We ran GW (G₀W₀@r²SCAN) on MgZn3Te4 (I-42m) (start: r²SCAN) and found that its calculated bandgap is 2.84 eV. Experimentally, MgZn3Te4 (alloy, F-43m) has a band gap of 2.4 eV (UV-vis-NIR transmittance). When CaPdF4 (I4/mcm) is calculated with DFT (r2SCAN), the average volume per atom is 13.2 Å3/atom. We ran DFT (r2SCAN) on Sr3Pd2Cu (Pnma) and found that its D_calc is 5.37 g/cm3, its formation energy ΔEcp relative to the most competing phases is 18 meV per atom, its energy of cohesion is 3.35 eV per atom and its D(EF) is 0.52 per eV per atom. We ran DFT (r2SCAN) on Ag3AsSe4 (Pmn21) and found that its D_calc is 5.86 g/cm3, its formation energy ΔEcp relative to the most competing phases is 24 meV per atom and its energy of cohesion is 2.81 eV per atom.